DFT results

1. CdPbSe₂ [P4mm, No. 99], under an applied pressure of 1 GPa: rev-vdW-DF2 electronic density of states near the Fermi level (within about 0.2 eV) 0.193 states/eV per atom, mean carrier speed at the Fermi energy 4.781 10⁵ m/s
2. TiMo [Cmmm, No. 65]: GGA-PBE ρ 7.481 g/cm3, mean nearest-neighbour distance 2.674 angstrom, a 3.176 angstrom, cell parameter along the b axis 4.671 angstrom, c-axis lattice parameter 4.304 angstrom, Ti-site bond length averaged over the 8 nearest neighbours 2.749 angstrom
3. cubic LaAlO₃ [Pm3̄m, No. 221], uniaxial strain ε = -1% along [001]: GGA-PBEsol calculated direct gap E_g,dir 3.461 eV; vs lab value: unstrained LaAlO3 (R-3c): band gap = 5.6 eV (single crystal, optical measurement)
4. HgBi₃ [I4/mmm, No. 139]: GGA-PBE V/N 30.4 Å³/atom
5. ScAlN₂ [P4/mmm, No. 123]: r²SCAN V/N 10.1 Å³/atom
6. InAlSb2 [Cm]: GGA-PBEsol hole eff. mass (directional harmonic avg.) 0.095 m₀
7. RuNiGe₂ [P4/mmm, No. 123], -1.5% biaxial strain parallel to (001): GGA-PBE out-of-plane strain ε_⊥ for the (001) orientation 1.921 %
8. NiFe [R3̄m, No. 166], uniaxial strain ε = +0.5% along [0001]: GGA-PBEsol a 2.470 angstrom, c-axis lattice parameter 12.27 angstrom, ρ 8.803 g/cm3, mean nearest-neighbour distance 2.470 angstrom, shortest Fe nearest-neighbour distance 2.470 angstrom, largest Fe–ligand distance in the first coordination shell 2.493 angstrom; vs lab value: unstrained NiFe (tetrataenite, P4/mmm): density = 8.275 g/cm³ (calculated from cell)
9. Ba₂ScBiO₆ [P4/mmm, No. 123]: SevenNet-l3i5 (machine-learned potential) arithmetic mean of the Voigt and Reuss shear moduli 70.57 GPa, Hill Young's modulus E_H 174.7 GPa, elastic constant C11 226.1 GPa, elastic constant C12 56.21 GPa, elastic constant C13 57.43 GPa, elastic constant C33 204.8 GPa
10. Cd₃S₂Se [C2, No. 5], at the lattice parameters of Hg₃S₂Se: PBE+D4 calculated direct gap E_g,dir 0.393 eV
11. In₂O₃ [P3̄m1, No. 164]: HSE06@PBE calculated E_gap 2.15 eV; vs lab value: In2O3 (cubic, Ia-3): band gap = 2.8 eV
12. Al₄PSb₃ [Pmm2, No. 25], -1% biaxial strain parallel to (001): PBE0 calculated E_gap 1.91 eV
13. wurtzite GaP [P63mc]: GGA-PBEsol calculated direct gap E_g,dir 1.294 eV; vs lab value: GaP (P63mc): band gap = 2.19 eV (nanostructure, film, 10 K, photoluminescence excitation)
14. TiVO₄ [I4̄m2, No. 119], -2% biaxial strain parallel to (110): DFT-LDA electronic density of states near the Fermi level (within about 0.2 eV) 0.527 states/eV per atom, DOS spin polarization near E_F 86.90 %, largest on-site spin moment 0.820 μ_B
15. Zr3Se2S4 [P-1]: PET-OMAD-S+D3(BJ) (machine-learned potential) formation energy -1.57 eV per atom
16. MgInAlO₄ [R3m, No. 160], uniaxially strained by +2% along [11̄00], zero transverse strain: GGA-PBEsol (remark: without LO-TO splitting) maximum zone-center phonon frequency (no LO-TO splitting) 691 cm-1
17. Mo₂S₂SeTe [P3m1, No. 156], -1.2% biaxial strain parallel to (0001): PBE+D3(BJ) V/N 19.0 Å³/atom
18. ScCu₂InO₄ [P2/m, No. 10], +1% biaxial strain parallel to (001): WC calculated direct gap E_g,dir 1.268 eV
19. cuprite Cu₂O, shear strain of +3% between the [001] and [110] directions: GGA-PBE mean nearest-neighbour distance 1.865 angstrom, shortest O nearest-neighbour distance 1.864 angstrom, largest O–ligand distance in the first coordination shell 1.868 angstrom
20. LuNi₄Sn [F4̄3m, No. 216], -1% biaxial strain parallel to (001): MACE-MPA-0 (machine-learned potential) strain energy per atom 1.124 meV/atom, ⟨σ_∥⟩ (tension positive) -1.284 GPa
21. CoAg2Cu2 [R3m], +1.5% biaxial strain in the (0001) plane: GGA-PBE electronic density of states near the Fermi level (within about 0.2 eV) 0.596 states/eV per atom, DOS spin polarization near E_F -51.43 %, largest on-site spin moment 1.702 μ_B
22. Fe2Rh3In [P-3m1], -0.5% biaxial strain in the (11-20) plane: GGA-PBEsol electronic density of states near the Fermi level (within about 0.2 eV) 1.025 states/eV per atom, DOS spin polarization near E_F -79.67 %, largest on-site spin moment 3.141 μ_B, strain energy per atom 0.716 meV/atom, ⟨σ_∥⟩ (tension positive) -1.601 GPa
23. GeSi3 [Pmc21], +2.25% shear strain between [001] and [100]: GFN1-xTB (tight binding) strain energy per atom 1.156 meV/atom, shear stress τ 0.718 GPa
24. SrBaRu2O6 [Fm-3m], -1.5% biaxial strain in the (001) plane: GGA-PBE V/N 12.6 Å³/atom